PBE+D3(BJ) gives rhombohedral PbBi₆Te₁₀ (space group R-3m) (-2.25% (0001) biaxial strain) an atomic volume of 33 Å^3/atom. In the lab, unstrained PbBi6Te10 (R-3m) shows a volume of 33.75 Å³/atom (diffraction).
BLYP predicts that rhombohedral RuNi (space group R-3m) has a density of states within about 0.2 eV of the Fermi energy of 1.333 states/eV per atom and an average electron speed at the Fermi level of 3.720 10⁵ m/s.
r2SCAN gives monoclinic ThTi₂O₆ (space group C2/c) a cell length a of 10.82 angstrom, a lattice constant b of 8.593 angstrom, a lattice constant c of 5.199 angstrom, a mass per unit volume of 6.427 g/cm³, a mean nearest-neighbor separation of 1.958 angstrom and a conventional unit cell angle β of 115.1 deg. When it is measured, a = 10.799, b = 8.57, c = 5.192 Å (single crystal, single-crystal XRD, on the paper's own axes) and the density is 6.462 g/cm³ (α, single crystal, from lattice constants, X-ray).
PBEsol gives monoclinic NaAgLi₂H₈N₄ (space group C2) (under uniaxial strain of +3.6% in the [001] direction) an electron effective mass m* of 0.56 m_0.
r²SCAN+rVV10 gives hexagonal ScPbPI₂ (space group P-6m2) a formation enthalpy of -0.7 eV per atom.
optB88-vdW gives low kalsilite (KAlSiO₄) ((11-20) biaxial strain, ε_∥ = -3%, ε_⊥ = 0) (remark: doubtful) a directional harmonic mean hole mass ⟨1/m_h*⟩⁻¹ of 2.038 m_0.
LDA gives tetragonal BiOBr (space group P4/nmm) ((001) biaxial strain, ε_∥ = +2.4%, ε_⊥ = 0) a directional harmonic mean hole mass ⟨1/m_h*⟩⁻¹ of 1.297 m_0.
PBEsol gives tetragonal Ce₂MnN₂Cl₂ (space group I4/mmm) (under uniaxial strain of +1% in the [001] direction) an atomic volume of 16 Å^3/atom.
PBEsol gives orthorhombic Fe₂CoNiB₂ (space group Pma2) a cell length a of 4.190 angstrom, a lattice constant b of 4.944 angstrom, a lattice constant c of 4.942 angstrom, a mass per unit volume of 8.141 g/cm³ and a mean nearest-neighbor separation of 2.108 angstrom.
PBE+D3(BJ) gives 2H-WSe₂ (space group P6₃/mmc) ((0001) biaxial strain, ε_∥ = +4.5%, ε_⊥ = 0) (remark: doubtful) an average high-frequency dielectric constant of 13.38 and a long-wavelength index of refraction (isotropic average) of 3.657. In the lab, unstrained WSe2 (P63/mmc) shows a refractive index of 4.5 (at 589 nm, only one index listed).
optB88-vdW gives monoclinic SnGeSi₄As₈ (space group Pm) a density of states within about 0.4 eV of the Fermi energy of 0.267 states/eV per atom.
rigid-ion Morse (force field) gives α-quartz SiO₂ a polycrystalline shear modulus in the Voigt-Reuss-Hill approximation of 40.72 GPa, a Hill-averaged Young's modulus of 90.04 GPa, a stiffness matrix element C11 of 86.56 GPa, a stiffness matrix element C12 of 8.82 GPa, a stiffness matrix element C13 of 11.80 GPa and a stiffness matrix element C33 of 106.4 GPa. In experiments on it, the shear modulus is 45 GPa (quartz), the Young's modulus is 76 GPa (quartz, single crystal, whisker, along whisker axis), the C11 is 86.05 GPa (α-quartz, single crystal, 298 K, constant electric field), the C12 is 6.7 GPa (α-quartz, single crystal, approximately constant field), the C13 is 12.4 GPa (α-quartz, single crystal, approximately constant field) and the C33 is 106.1 GPa (α (trigonal), single crystal, 298 K).
r2SCAN gives cubic CoCaCr₄O₈ (space group F-43m) (remark: not the ground state; doubtful) a directional harmonic mean hole mass ⟨1/m_h*⟩⁻¹ of 5.147 m_0.
PBE gives monoclinic In₂GeSnO₇ (space group Cm) (remark: doubtful: it includes the strain energy of another functional's geometry) a formation enthalpy of -1.4 eV per atom.
r2SCAN predicts that tetragonal Cs₂AuGaI₆ (space group P4/mmm) has a formation enthalpy of -1.0 eV per atom.
PBEsol predicts that rhombohedral GaAlP₂ (space group R3m) (-2.4% (0001) biaxial strain) has a static dielectric constant of 11.